{"formula": "Nb2CrMn", "sg": "Fm-3m", "xc": "HSE06", "remark": "without LO-TO splitting", "highest zone-center phonon frequency [cm-1]": 279}
{"formula": "YHBrI", "sg": "P63mc", "case": "uniaxially strained by +1% along [0001]", "xc": "HSE06+BSE", "refractive index at 589 nm with excitons": 2.448}
{"formula": "C15 TaV2", "sg": "Fd-3m", "case": "uniaxially strained by -2% along [110]", "xc": "PBEsol", "volume [Å³/atom]": 15, "observed": "unstrained TaV2 (Fd-3m): volume 15.29 Å³/atom (diffraction)"}
{"formula": "ordered TiS0.5Se1.5", "sg": "Pm", "case": "under uniaxial strain of +3% in the [100] direction, other dimensions fixed", "xc": "r2SCAN+D3(BJ)", "remark": "without LO-TO splitting", "highest zone-center phonon frequency [cm-1]": 353}
{"formula": "Mn-Co-Ni compound Mn2CoNi9", "sg": "P-3m1", "xc": "PBEsol+SOC", "net magnetic moment [μB/atom]": 1.2}
{"formula": "PtSnTe3S", "sg": "P3m1", "xc": "r2SCAN+D3(BJ)", "density of states within about 0.2 eV of the Fermi level [states/eV per atom]": 0.340, "shear modulus (Hill average) [GPa]": 15.12, "Young's modulus (Hill average) [GPa]": 40.33, "elastic constant C11 [GPa]": 113.2, "elastic constant C12 [GPa]": 53.64, "elastic constant C13 [GPa]": 27.83}
{"formula": "Ir-Ga compound Ir3Ga", "sg": "P4/mmm", "xc": "r2SCAN", "resistivity from phonons at 300 K (in the basal plane) [μΩ cm]": 13.14, "resistivity from phonons at 300 K (along c) [μΩ cm]": 21.39, "electron-phonon coupling constant λ": 0.532, "electrons' mean free path at 300 K [nm]": 5.634}
{"formula": "PtAg2Cu3", "sg": "P-6m2", "xc": "PBEsol", "density of states within about 0.2 eV of the Fermi level [states/eV per atom]": 0.328, "shear modulus (Hill average) [GPa]": 54.86, "Young's modulus (Hill average) [GPa]": 147.9, "elastic constant C11 [GPa]": 257.4, "elastic constant C12 [GPa]": 136.8, "elastic constant C13 [GPa]": 104.4}